{"formula": "Sr3(BO3)P", "sg": "P63/mmc", "xc": "DFT-r2SCAN", "calculated band gap [eV]": 2.57}
{"formula": "phase II Na2SO4", "xc": "DFT-r2SCAN", "volume [Å³/atom]": 12.3, "experiment": "Na2SO4 (Cmcm): volume 12.57 Å³/atom (diffraction)"}
{"formula": "RaSrNI", "sg": "R-3m", "xc": "AFQMC on cohesion (with the RPA's size correction)", "cohesive energy by AFQMC [eV per atom]": 3.542, "share of the cohesive energy that comes from correlation [%]": 50}
{"formula": "FeN", "sg": "F-43m", "xc": "r2SCAN+rVV10", "shear modulus [GPa]": 60, "Young's modulus [GPa]": 161}